Computed values

SrPd2BiP (I4mm), (110) surface, 8.9 Å film; r2SCAN; calculated Eg: 0.00 eV
In3PAsSb (Imm2), (100) surface, 4.4 Å film; SevenNet-0 (machine-learned potential); surface energy: 0.33 J m⁻²
Ge; GFN1-xTB (tight binding); isotropic Poisson ratio (VRH): 0.296; longitudinal sound velocity vl (polycrystalline): 4.782 km s⁻¹; vt (polycrystal): 2.573 km s⁻¹; Debye temperature from elastic constants: 295.0 K; vs measured: Poisson's ratio 0.279, longitudinal speed of sound 5.41 km/s, transverse speed of sound 3.1 km/s (293 K), Debye temperature 374 K (compiled low-temperature limit)
Cu₂InAlO₄(101̄0) slab (#164), slab thickness = 13.3 Å; MACE-MPA-0 (machine-learned potential); surface energy: 0.37 J m⁻²
CoBi2SnO6 (R3), neutral O vacancy (site 2 of 2), 30-atom cell; HSE06 (remark: doubtful); calculated max. energy gap near EF: 1.706 eV
Ti₂SiGe(010) slab (#12), slab thickness = 3.7 Å; PBE; work function Φ: 3.82 eV
cubic antiperovskite Li₃OCl, Se substituting for Cl, substitution level 1/8; PBE; calculated max. energy gap near EF: 4.388 eV; calculated E_LUMO − E_HOMO: 0.000 eV
SiO₂, (100)-oriented slab, film thickness ~13 Å; PBE; calculated lowest direct bandgap: 4.603 eV
MgCdCl4, neutral Cl vacancy (next to 1 Cd and 2 Mg) in a sheet, 24-atom cell; HSE03 (remark: doubtful); electron affinity: 4.28 eV
chalcopyrite CuAlS₂(110) slab, slab thickness = 9.4 Å; PBE; surface energy: 0.49 J m⁻²
Sr₂HfSnO₆ (#12), neutral vacancy on the O sublattice (3-fold site), 30-atom cell, chemical potentials of the pure elements; r2SCAN; formation energy E_f: 5.16 eV
Zr₂TiNiSi₄ (#6); PBEsol; DOS within ~0.4 eV of EF: 0.519 states/eV per atom; shear modulus (VRH average): 74.38 GPa; Young's modulus (Voigt–Reuss–Hill average): 190.8 GPa; isotropic Poisson ratio (VRH): 0.283
MoFe₂B₄(001) slab (#71), slab thickness = 12.5 Å; r2SCAN (remark: doubtful); work function Φ: 4.36 eV
Hf₂Ga (#140), neutral Ga interstitial, supercell size: 24 atoms, chemical potential limit: Hf-rich; vdW-DF-C09 (remark: doubtful: it includes the strain energy of another functional's geometry); formation energy E_f: 2.67 eV
SrCu₂O₃(100) slab (#59), slab thickness = 7.9 Å; AM05; electron affinity: 3.96 eV
NbSiC2 (P3m1), neutral Si-on-Nb antisite, 36-atom cell; PBEsol; average displacement of first-nearest-neighbor atoms away from the defect site: -0.167 angstrom; largest host-atom relaxation distance: 0.257 angstrom
TaWMo₂ (#225), Fe substituting for Mo, substitution level 1/16; MACE-MPA-0 (machine-learned potential); ΔE_sub: 0.58 eV
Mo₃WS₈ (#44); r2SCAN+D3(BJ); a: 3.169 angstrom; unit-cell edge length b: 24.72 angstrom; c: 5.489 angstrom
rock-salt ThS(110) slab, slab thickness = 6.0 Å; PBEsol; surface energy: 1.41 J m⁻²
Ti₄CN₃ (#65), neutral vacancy on the N sublattice (site 2 of 2), 32-atom cell, chemical potentials of the pure elements; r2SCAN; formation energy E_f: 2.82 eV
Cd2SSe (R3m), (11-20) surface, 8.4 Å film; PBEsol; surface energy: 0.36 J m⁻²
CdSnMoO6 (P312), (11-20) surface, 5.3 Å film; PBE; valence band maximum below the vacuum level: 7.47 eV
HfZr₃Ti₂N₆ (#164), neutral vacancy on the Zr sublattice (site 1 of 2), periodic cell with 48 atoms; PBEsol; average displacement of first-nearest-neighbor atoms away from the defect site: 0.053 angstrom; largest host-atom relaxation distance: 0.101 angstrom
CuO(101) slab (#131), slab thickness = 10.2 Å; r2SCAN; surface energy: 0.80 J m⁻²